Relaxed structures from a DFT study of interstitial Fe in BN (P63/mmc)

They can include metastable forms and reference structures, such as a clean host or a free molecule. Learned potentials proposed many of the starting structures, and made any amorphous part.

A periodic cell (B48FeN48, charge -1, net moment 1 μB), relaxed in r2SCAN+rVV10 with forces of up to 0.30 eV/Å left:
97
Lattice="3.7508 -6.4965 6.5286 -7.5016 0 6.5286 -5.001 -8.662 0" pbc="T T T"
N -3.756 -3.598 1.541
B -2.449 -2.893 1.493
B -3.761 -9.371 1.623
N -6.26 -7.898 1.646
N -3.765 -7.924 1.61
B -5.015 -7.191 1.624
B -2.509 -7.203 1.623
N -5.004 -5.75 1.608
B -3.753 -5.024 1.611
B -1.262 -0.687 1.614
N -2.511 -5.766 1.667
N -2.506 -1.424 1.689
N -0.004 -1.441 1.693
B -1.252 -5.044 1.78
B -0.009 -2.895 1.77
N -1.232 -3.633 1.936
N -0.086 -7.198 4.661
N -1.301 -9.383 4.802
B -1.309 -7.934 4.76
N -2.56 -7.218 4.826
B -2.554 -5.775 4.846
B -0.063 -5.772 4.769
N 1.198 -5.054 4.805
B -3.797 -12.276 4.861
N -5.047 -11.554 4.882
N -2.545 -11.552 4.871
B -7.546 -10.111 4.869
B -5.046 -10.113 4.873
B -2.547 -10.107 4.854
N -8.792 -9.386 4.87
N -6.295 -9.39 4.876
N -3.798 -9.387 4.862
B -8.795 -7.944 4.879
B -6.298 -7.948 4.877
B -3.803 -7.943 4.854
N -7.544 -7.225 4.888
N -5.051 -7.221 4.871
B -7.555 -5.78 4.891
B -5.052 -5.776 4.874
N -6.302 -5.057 4.884
N -3.803 -5.053 4.865
N -1.308 -5.05 4.854
B -6.303 -3.612 4.854
B -3.802 -3.608 4.865
B -1.302 -3.61 4.854
N -5.051 -2.888 4.863
N -2.55 -2.889 4.879
B -5.045 -1.441 4.856
Fe 2.211 -8.426 6.36
B -3.752 -13.683 8.135
N -6.257 -12.25 8.107
N -3.757 -12.24 8.118
B -7.507 -11.532 8.106
B -5.006 -11.526 8.104
B -2.501 -11.525 8.11
N -10.011 -10.096 8.134
N -7.508 -10.089 8.1
N -5.007 -10.085 8.086
N -2.506 -10.085 8.082
B -8.762 -9.37 8.117
B -6.256 -9.365 8.093
B -3.753 -9.364 8.081
B -1.241 -9.373 8.065
N -8.758 -7.931 8.133
N -6.256 -7.925 8.082
N -3.753 -7.921 8.064
N -1.252 -7.921 8.055
B -7.506 -7.204 8.142
B -5.004 -7.203 8.092
B -2.5 -7.201 8.067
B 0.001 -7.199 8.104
N -5.004 -5.761 8.114
N -2.502 -5.755 8.087
N 0 -5.751 8.105
B -3.754 -5.039 8.107
B -1.25 -5.033 8.097
N -3.754 -3.595 8.118
N -7.501 -5.77 8.214
B -6.256 -5.044 8.185
N -6.25 -3.602 8.216
B -5.008 -2.878 8.151
N -5.047 -7.207 11.121
N -6.309 -9.382 11.19
B -6.326 -7.915 11.212
B -7.552 -10.106 11.321
N -3.8 -9.388 11.313
B -3.794 -7.929 11.332
B -5.048 -5.771 11.292
B -7.54 -14.441 11.379
N -8.794 -13.717 11.375
N -6.292 -13.718 11.405
B -8.795 -12.275 11.399
B -6.295 -12.276 11.411
N -5.05 -11.564 11.423
N -7.547 -11.55 11.395
B -5.059 -10.112 11.406
N -2.53 -7.212 11.362

A periodic cell (B48FeN48, charge -1, net moment 1 μB), relaxed in r2SCAN+rVV10 with forces of up to 0.25 eV/Å left:
97
Lattice="3.7508 -6.4965 6.5286 -7.5016 0 6.5286 -5.001 -8.662 0" pbc="T T T"
B -3.74 -9.388 1.598
B -1.249 -5.061 1.645
N -1.248 -3.618 1.633
B -2.501 -2.889 1.637
B 0.004 -2.894 1.631
N -2.516 -1.459 1.637
B -2.498 -7.221 1.689
N -2.5 -5.777 1.692
B -3.754 -5.048 1.725
N -3.749 -3.61 1.659
N 0.006 -1.453 1.695
B -1.26 -0.728 1.661
N -3.747 -7.939 1.791
B -5.007 -7.191 1.795
N -5 -5.743 1.829
N -6.255 -7.945 1.878
B -5.004 -1.452 4.689
N -8.749 -9.388 4.814
N 1.223 -5.033 4.837
B -6.248 -3.617 4.846
B -3.753 -3.611 4.849
N -4.997 -2.901 4.781
B -3.759 -12.264 4.878
N -5.008 -11.54 4.887
N -2.502 -11.545 4.917
B -7.504 -10.099 4.86
B -5.004 -10.1 4.911
B -2.502 -10.103 4.931
N -6.25 -9.379 4.918
N -3.751 -9.378 4.934
N -1.248 -9.382 4.937
B -8.759 -7.944 4.906
B -6.253 -7.937 4.927
B -3.748 -7.936 4.934
B -1.243 -7.937 4.926
N -7.502 -7.22 4.936
N -4.999 -7.219 4.946
N -2.496 -7.215 4.925
N 0.007 -7.214 4.906
B -7.504 -5.778 4.942
B -5.001 -5.777 4.921
B -2.502 -5.771 4.908
B -0.005 -5.764 4.876
N -6.251 -5.059 4.918
N -3.752 -5.054 4.904
N -1.257 -5.046 4.884
B -1.256 -3.601 4.875
N -2.503 -2.883 4.853
Fe -1.375 -14.855 6.636
B -7.496 -11.565 8.149
N -9.988 -10.121 8.115
B -8.749 -9.397 8.141
N -3.754 -7.947 8.145
N -1.253 -7.95 8.132
N -4.997 -5.784 8.14
N -2.497 -5.785 8.137
B -6.247 -5.063 8.144
B -3.744 -5.065 8.144
N -6.248 -3.62 8.13
N -3.746 -3.622 8.135
B -4.995 -2.896 8.123
N -6.246 -12.283 8.164
N -3.747 -12.275 8.243
B -4.996 -11.559 8.191
N -7.498 -10.12 8.152
N -5 -10.115 8.175
N -2.504 -10.102 8.198
B -6.251 -9.397 8.16
B -3.752 -9.387 8.171
B -1.249 -9.388 8.173
N -8.751 -7.95 8.163
N -6.251 -7.953 8.154
B -7.501 -7.23 8.155
B -5.001 -7.227 8.151
B -2.5 -7.228 8.159
B -0.002 -7.231 8.157
N -7.499 -5.786 8.157
N 0.004 -5.784 8.173
B -1.246 -5.067 8.16
B -3.75 -13.721 8.263
B -2.497 -11.542 8.271
N -2.48 -7.255 11.066
N -8.749 -13.717 11.33
B -3.729 -7.95 11.281
N -4.987 -7.222 11.344
B -8.752 -12.277 11.445
B -4.998 -10.112 11.448
N -3.748 -9.398 11.376
B -6.24 -7.939 11.426
B -5.018 -5.755 11.431
B -7.513 -14.496 11.501
N -6.246 -13.725 11.502
B -6.253 -12.292 11.501
N -7.502 -11.552 11.499
N -5.002 -11.555 11.482
B -7.499 -10.11 11.481
N -6.249 -9.384 11.461

A periodic cell (B48FeN48, charge -2), relaxed in DD-RSH-CAM with forces of up to 0.12 eV/Å left:
97
Lattice="3.7508 -6.4965 6.5286 -7.5016 0 6.5286 -5.001 -8.662 0" pbc="T T T"
Fe -0.095 -0.134 0.026
B -3.754 -9.405 1.616
B -2.512 -7.213 1.695
N -2.502 -5.769 1.677
B -3.753 -5.041 1.693
B -1.252 -5.044 1.673
N -3.756 -3.604 1.664
N -1.254 -3.611 1.723
B -2.506 -2.879 1.712
N -2.525 -1.455 1.744
B -1.247 -0.729 1.683
N -3.761 -7.917 1.783
B -5.004 -7.19 1.833
N -5.002 -5.744 1.75
B 0.004 -2.883 1.8
N -6.255 -7.912 1.92
N 0.004 -1.476 1.945
N -8.745 -9.375 4.835
B -8.742 -7.932 4.833
N -0.013 -7.214 4.826
B -0.006 -5.764 4.845
N 1.218 -5.035 4.839
B -6.262 -3.608 4.843
N -5.005 -2.88 4.846
B -5.003 -1.428 4.764
B -3.763 -12.277 4.873
N -2.5 -11.553 4.878
N -5.011 -11.544 4.911
B -7.502 -10.097 4.88
B -5.003 -10.104 4.888
B -2.5 -10.112 4.883
N -6.252 -9.38 4.914
N -3.75 -9.384 4.913
N -1.251 -9.384 4.874
B -6.248 -7.94 4.898
B -3.75 -7.943 4.909
B -1.249 -7.936 4.876
N -7.494 -7.214 4.896
N -4.998 -7.218 4.921
N -2.504 -7.216 4.907
B -7.498 -5.773 4.881
B -5.002 -5.775 4.906
B -2.507 -5.771 4.903
N -6.247 -5.057 4.886
N -3.755 -5.047 4.909
N -1.266 -5.046 4.89
B -3.761 -3.599 4.889
B -1.257 -3.604 4.902
N -2.507 -2.881 4.9
N -4.998 -10.102 8.142
B -6.249 -9.382 8.136
B -3.75 -9.374 8.148
N -6.255 -7.941 8.122
N -3.754 -7.936 8.126
B -7.508 -7.218 8.148
B -2.502 -7.218 8.148
N -4.997 -5.774 8.14
N -2.495 -5.775 8.135
N -6.243 -12.272 8.154
N -3.748 -12.26 8.224
B -7.494 -11.551 8.156
B -4.995 -11.545 8.168
B -2.498 -11.535 8.222
N -9.972 -10.122 8.232
N -7.492 -10.108 8.153
N -2.503 -10.095 8.163
B -8.753 -9.394 8.186
B -1.251 -9.377 8.168
N -8.757 -7.94 8.167
N -1.255 -7.938 8.151
B -5.004 -7.215 8.153
B 0.004 -7.226 8.21
N -7.504 -5.775 8.17
N 0.007 -5.774 8.205
B -3.746 -5.055 8.154
B -1.239 -5.057 8.162
B -6.248 -5.05 8.182
N -6.242 -3.616 8.228
N -3.738 -3.615 8.166
B -4.989 -2.886 8.214
B -3.74 -13.709 8.292
N -5.033 -7.23 11.125
N -2.476 -7.205 11.15
B -7.477 -14.425 11.217
N -8.726 -13.709 11.269
N -6.226 -13.7 11.297
B -8.743 -12.279 11.35
B -6.242 -12.266 11.349
B -4.993 -10.105 11.344
N -6.253 -9.388 11.331
N -3.75 -9.41 11.322
B -6.249 -7.934 11.254
N -4.995 -11.551 11.382
N -7.496 -11.547 11.362
B -7.495 -10.103 11.373
B -3.761 -7.935 11.409
B -5.017 -5.788 11.464

A periodic cell (B48FeN48, charge +2, net moment 4 μB), relaxed in DD-RSH-CAM:
97
Lattice="3.7508 -6.4965 6.5286 -7.5016 0 6.5286 -5.001 -8.662 0" pbc="T T T"
Fe -5.002 -8.663 0.009
N -3.757 -7.95 1.749
B -2.477 -7.211 1.7
N -2.5 -5.779 1.68
B -1.245 -5.059 1.657
B -3.744 -5.049 1.714
N -3.75 -3.613 1.684
N -1.249 -3.612 1.677
B -2.504 -2.899 1.711
B 0.001 -2.915 1.694
N 0.002 -1.437 1.744
N -6.246 -7.946 1.762
N -5.001 -5.768 1.772
N -2.509 -1.451 1.768
B -3.712 -9.409 1.876
B -5.003 -7.182 1.864
B -1.286 -0.742 1.861
B -3.759 -12.258 4.849
B -8.741 -7.94 4.847
B -0.017 -5.774 4.844
N 1.239 -5.046 4.77
B -6.245 -3.619 4.843
B -4.98 -1.457 4.845
N -5.003 -11.546 4.896
N -2.502 -11.549 4.881
B -7.499 -10.109 4.909
B -5.002 -10.103 4.921
B -2.501 -10.1 4.912
N -8.753 -9.383 4.877
N -6.252 -9.383 4.909
N -3.751 -9.383 4.91
N -1.251 -9.383 4.915
B -6.25 -7.939 4.918
B -3.751 -7.938 4.929
B -1.257 -7.94 4.91
N -7.501 -7.217 4.888
N -5.001 -7.217 4.914
N -2.501 -7.218 4.92
N -0.001 -7.217 4.874
B -7.501 -5.774 4.878
B -5 -5.773 4.915
B -2.504 -5.774 4.918
N -6.252 -5.053 4.889
N -3.752 -5.052 4.921
N -1.253 -5.052 4.896
B -3.747 -3.612 4.909
B -1.253 -3.609 4.906
N -5.002 -2.886 4.874
N -2.501 -2.886 4.917
B -5.003 -7.223 8.145
B -3.773 -13.704 8.229
N -6.252 -12.274 8.157
N -3.751 -12.274 8.2
B -7.5 -11.552 8.168
B -5.006 -11.549 8.165
B -2.508 -11.542 8.231
N -7.499 -10.108 8.178
N -5.001 -10.109 8.153
N -2.501 -10.107 8.185
B -8.737 -9.387 8.23
B -6.249 -9.387 8.155
B -3.753 -9.387 8.159
B -1.251 -9.387 8.196
N -8.752 -7.944 8.201
N -6.252 -7.943 8.154
N -3.752 -7.943 8.16
N -1.252 -7.944 8.187
B -7.496 -7.22 8.165
B -2.502 -7.221 8.156
B -0.012 -7.22 8.228
N -7.502 -5.778 8.159
N -5.002 -5.779 8.164
N -2.501 -5.778 8.165
N 0 -5.778 8.197
B -6.251 -5.061 8.162
B -3.751 -5.057 8.152
B -1.254 -5.052 8.165
N -6.251 -3.612 8.194
N -3.75 -3.614 8.179
B -4.994 -2.902 8.226
N -9.992 -10.115 8.305
B -7.467 -14.418 11.214
B -3.75 -7.979 11.211
B -5.041 -5.751 11.199
N -8.755 -13.723 11.331
N -6.244 -13.709 11.306
N -3.752 -9.392 11.303
N -4.995 -7.211 11.326
N -2.507 -7.214 11.312
B -6.249 -12.261 11.363
B -8.755 -12.245 11.381
N -7.504 -11.549 11.398
N -5.003 -11.548 11.39
B -7.508 -10.102 11.418
B -5.009 -10.112 11.36
N -6.253 -9.381 11.395
B -6.276 -7.95 11.375
